DFT results

At the HSE level, indium substituting for platinum in PtS in P42/mmc (1 in 16) shows a calculated widest band gap in the vicinity of the Fermi level of 0.889 eV and a calculated gap between the highest occupied and lowest unoccupied levels of 0.000 eV. As measured, undoped PtS (tetragonal, B17, P42/mmc) has an optical gap of 0.8 eV (polycrystal).
According to PBE0, Ag substituting for Sn in Ruddlesden-Popper Ba2SnO4 in I4/mmm (1 in 5) has a calculated widest band gap in the vicinity of the Fermi level of 2.344 eV, a calculated gap between the highest occupied and lowest unoccupied levels of 2.025 eV, a total magnetization of the cell of 1 μB and a maximum site-projected spin moment of 0.359 μB.
According to r2SCAN+rVV10, FrMnF3 in Pm-3m has a calculated widest band gap in the vicinity of the Fermi level of 4.124 eV and a calculated gap between the highest occupied and lowest unoccupied levels of 4.124 eV.
At the RS-DDH level, Cs substituting for K in K2H4CdCr2O10 in P-1 (16.7% Cs) shows a calculated widest band gap in the vicinity of the Fermi level of 5.934 eV and a calculated gap between the highest occupied and lowest unoccupied levels of 5.934 eV.
According to HSE, gallium substituting for zinc in Ag2ZnSiO4 in Pc (1 in 4) has a calculated widest band gap in the vicinity of the Fermi level of 1.990 eV and a calculated gap between the highest occupied and lowest unoccupied levels of 0.000 eV.
At the HSE level, a neutral silver-site vacancy in RbAgI2 in I-4m2 (36-atom cell) shows a calculated widest band gap in the vicinity of the Fermi level of 3.340 eV and a calculated gap between the highest occupied and lowest unoccupied levels of 0.000 eV.
At the HSE level, Cs2IrPdO6 in P-3m1 (remark: not the ground state) shows a calculated widest band gap in the vicinity of the Fermi level of 1.910 eV, a calculated gap between the highest occupied and lowest unoccupied levels of 1.910 eV and a maximum site-projected spin moment of 1.362 μB.
At the GW (G0W0@PBE) level, a neutral Se vacancy (site 1 of 3) in Cs2GeSe4 in P-1 (28-atom cell) shows a calculated widest band gap in the vicinity of the Fermi level of 2.990 eV and a calculated gap between the highest occupied and lowest unoccupied levels of 2.990 eV.
According to rev-vdW-DF2, 2H delafossite YCuO2 has a calculated widest band gap in the vicinity of the Fermi level of 2.762 eV and a calculated gap between the highest occupied and lowest unoccupied levels of 2.762 eV. In experiments on YCuO2 (phase not stated), the optical gap is 3.5 eV.
At the HLE16 level, ruthenium substituting for cadmium in CdCN2 in R-3m (1 in 8) (remark: doubtful) shows a calculated widest band gap in the vicinity of the Fermi level of 1.410 eV.
According to TPSS, Ba3HfTi2O9 in Amm2 has a calculated widest band gap in the vicinity of the Fermi level of 2.789 eV and a calculated gap between the highest occupied and lowest unoccupied levels of 2.789 eV.
According to HSE, chlorine substituting for bromine (2-fold site) in KBr3 in R-3m (1 in 24) has a calculated widest band gap in the vicinity of the Fermi level of 3.201 eV and a calculated gap between the highest occupied and lowest unoccupied levels of 3.201 eV.
At the Hartree-Fock level, bismuth substituting for tellurium in Zn3GeTe2F6 in C2 (12.5% Bi) (remark: doubtful) shows a calculated widest band gap in the vicinity of the Fermi level of 6.787 eV.
At the revTPSS level, Al3PAs2 in Pm shows a calculated widest band gap in the vicinity of the Fermi level of 1.411 eV and a calculated gap between the highest occupied and lowest unoccupied levels of 1.411 eV.
At the M05-2X level, ScIn6GaN8 in C2/m shows a calculated widest band gap in the vicinity of the Fermi level of 4.849 eV and a calculated gap between the highest occupied and lowest unoccupied levels of 4.849 eV.
According to HSEsol+SOC, BaScAuS3 in Cmcm has a calculated widest band gap in the vicinity of the Fermi level of 1.945 eV and a calculated gap between the highest occupied and lowest unoccupied levels of 1.945 eV.
According to B3LYP, sodium substituting for gallium in GaS in R-3m (1 in 14) has a calculated widest band gap in the vicinity of the Fermi level of 1.966 eV and a calculated gap between the highest occupied and lowest unoccupied levels of 1.966 eV. When GaS (3-layer polytype, R-3m) is measured, the band gap is 2.55 eV (film, room-temperature photoluminescence).
At the HSE level, iodine substituting for tellurium (next to 2 Cd and 2 Mg) in Mg3CdTe4 in P-4m2 (1 in 16) shows a calculated widest band gap in the vicinity of the Fermi level of 2.453 eV and a calculated gap between the highest occupied and lowest unoccupied levels of 0.000 eV. When Mg3CdTe4 (alloy, F-43m) is measured, the band gap is 2.8 eV (film).
At the HSE level, Cs3CoCl5 in I4/mcm shows a calculated widest band gap in the vicinity of the Fermi level of 4.660 eV, a calculated gap between the highest occupied and lowest unoccupied levels of 4.660 eV and a maximum site-projected spin moment of 2.631 μB. Experiment gives it an ordered moment of 3.2 μB (tetragonal, for Co, neutron diffraction).
According to r2SCAN+rVV10, copper substituting for zinc (6-fold site) in MgZn3Sn2O8 in Imm2 (1 in 6) has a calculated widest band gap in the vicinity of the Fermi level of 0.900 eV and a calculated gap between the highest occupied and lowest unoccupied levels of 0.900 eV.
According to DD-r2SCANH, Se substituting for Sn in Sn6SiO8 in F-43m (16.7% Se) (remark: doubtful: the cell's symmetry or starting geometry may have kept it from a lower structure) has a calculated widest band gap in the vicinity of the Fermi level of 2.213 eV and a calculated gap between the highest occupied and lowest unoccupied levels of 2.213 eV.
According to HSE, a neutral indium-site vacancy in a sheet of InGeS3 (30-atom cell) has a calculated widest band gap in the vicinity of the Fermi level of 1.182 eV and a calculated gap between the highest occupied and lowest unoccupied levels of 0.000 eV.
At the HISS+SOC level, LiInW2O8 in C2/c shows a calculated widest band gap in the vicinity of the Fermi level of 5.375 eV and a calculated gap between the highest occupied and lowest unoccupied levels of 5.375 eV.
At the DD-RSH-CAM level, zinc substituting for tungsten in WO3 in P-421m (1 in 8) (remark: doubtful) shows a calculated widest band gap in the vicinity of the Fermi level of 1.629 eV. Measurements on undoped WO3 (P21/c) find a band gap of 2.7 eV (indirect).
At the r²SCAN level, silicon substituting for aluminum (site 1 of 5) in ScAl5N6 in P3m1 (1 in 20) shows a calculated widest band gap in the vicinity of the Fermi level of 2.472 eV and a calculated gap between the highest occupied and lowest unoccupied levels of 0.467 eV.
According to r2SCAN+rVV10, a neutral oxygen-site vacancy (site 2 of 4) in CuInW2O8 in P2 (24-atom cell) has a calculated widest band gap in the vicinity of the Fermi level of 0.679 eV and a calculated gap between the highest occupied and lowest unoccupied levels of 0.679 eV.
At the HLE16 level, a neutral tellurium-site vacancy (site 6 of 9) in Sc2Bi3SbTe9 in P1 (30-atom cell) (remark: doubtful) shows a calculated widest band gap in the vicinity of the Fermi level of 0.479 eV.
At the r2SCAN0 level, VIn7Se8 in Pm (middle pair) shows a calculated widest band gap in the vicinity of the Fermi level of 1.724 eV, a calculated gap between the highest occupied and lowest unoccupied levels of 1.724 eV, a total magnetization of the cell of 4 μB and a maximum site-projected spin moment of 2.155 μB.
According to DD-r2SCANH, a neutral magnesium-site vacancy in Mg2GeO4 in Fddd (28-atom cell) has a calculated widest band gap in the vicinity of the Fermi level of 4.012 eV, a calculated gap between the highest occupied and lowest unoccupied levels of 1.966 eV, a total magnetization of the cell of 2 μB and a maximum site-projected spin moment of 0.582 μB. As measured, Mg2GeO4 (spinel, Fd-3m) has an optical gap of 5.1 eV (film, spectroscopic ellipsometry).
According to HSE, fergusonite LuNbO4 in C2/c has a calculated widest band gap in the vicinity of the Fermi level of 5.223 eV and a calculated gap between the highest occupied and lowest unoccupied levels of 5.223 eV.
According to HSE06+D3(BJ), boron substituting for arsenic in Sb2AsS2 in C2/m (1 in 6) has a calculated widest band gap in the vicinity of the Fermi level of 0.903 eV and a calculated gap between the highest occupied and lowest unoccupied levels of 0.903 eV.
According to r²SCAN, a two-dimensional structure of Sb6SeTe8 has a calculated widest band gap in the vicinity of the Fermi level of 0.807 eV and a calculated gap between the highest occupied and lowest unoccupied levels of 0.807 eV.